Calculated properties

r²SCAN gives a neutral Zn monovacancy (site 1 of 3) in tetragonal Ca2Zn4InGa3 intermetallic in P-4m2, tetragonal (30-atom cell) an average outward displacement of the defect's nearest neighbors of -0.166 angstrom and a largest host-atom relaxation distance of 0.171 angstrom. GGA-PBEsol gives As-site Zn in cubic Cu3AsS4 in P-43m, cubic (1 in 8) an energy of substitution of -0.95 eV. HSE predicts that a neutral Cu monovacancy (next to 12 Cu, 1 La and 1 Ni) in triclinic LaNiCu11 intermetallic in P-1, triclinic (26-atom cell) has a N(E) within ~0.4 eV of EF of 0.274 states/eV per atom. GGA-PBEsol gives the (0001) face of hexagonal Mg2RuIn intermetallic in P6_3/mmc, hexagonal (16.7 Å film) a N(E) within ~0.2 eV of EF of 0.587 states/eV per atom. PBE0-1/3 gives Sn-site Ir in kesterite-type Cu2ZnSnSe4 (12.5% Ir) (remark: doubtful: the k-mesh, or the interpolation on it, may be too coarse) a cell spin magnetic moment of 1 μB and a largest on-site spin moment of 0.028 μB. HSE gives CdSbTe2Cl in C2/m a unit cell dimension a of 14.64 angstrom, a lattice parameter b of 4.194 angstrom, a cell parameter along the c axis of 10.56 angstrom, a theoretical density of 5.393 g/cc, a mean NN distance of 2.807 angstrom and a conventional-cell β of 94.66 °. HSE03 predicts that neutral antisite P on the Ga sublattice (next to 2 As and 2 P) in orthorhombic Ga4PAs3 in Amm2, orthorhombic (32-atom cell) has a calculated widest band gap in the vicinity of the Fermi level of 0.356 eV and a calculated electronic gap between occupied and empty levels of 0.356 eV. When Ga4PAs3 (alloy, F-43m) is measured, the band gap is 1.72 eV (film, photoluminescence). HSEsol gives Pt2PdAu9 in P4/mmm a N(E) within ~0.4 eV of EF of 0.278 states/eV per atom. HSE predicts that the (11-20) face of hexagonal Mg4Pd2GaAl intermetallic in P-6m2, hexagonal (4.4 Å film) (remark: doubtful: it includes the strain energy of another functional's geometry) has a specific surface energy of 1.10 J/m². DFT-LDA gives the (100) face of monoclinic copper germanide (Cu5Ge) in C2/m, monoclinic (15.3 Å film) a N(E) within ~0.2 eV of EF of 0.276 states/eV per atom. r2SCAN+SOC gives Ga-site Al (next to 1 Fe and 10 Ga) in orthorhombic MnFeGa12 intermetallic in Amm2, orthorhombic (1 in 24) (remark: doubtful: it includes the strain energy of another functional's geometry) an energy of substitution of -0.34 eV. r²SCAN gives NbRhPtCu in I-4m2 a unit cell dimension a of 3.934 angstrom and a cell parameter along the c axis of 7.480 angstrom. r2SCAN+rVV10 gives tetragonal Sc5Ru4In intermetallic in P4/mmm, tetragonal a N(E) within ~0.2 eV of EF of 0.541 states/eV per atom. DD-r2SCANH gives YSeF in P63/mmc a calculated widest band gap in the vicinity of the Fermi level of 3.275 eV and a calculated electronic gap between occupied and empty levels of 3.275 eV. r²SCAN gives MnAl12 in Im-3 a N(E) within ~0.4 eV of EF of 0.266 states/eV per atom. PBE0 gives Ca5Ge3O11 in P-1 a calculated widest band gap in the vicinity of the Fermi level of 5.930 eV and a calculated electronic gap between occupied and empty levels of 5.930 eV.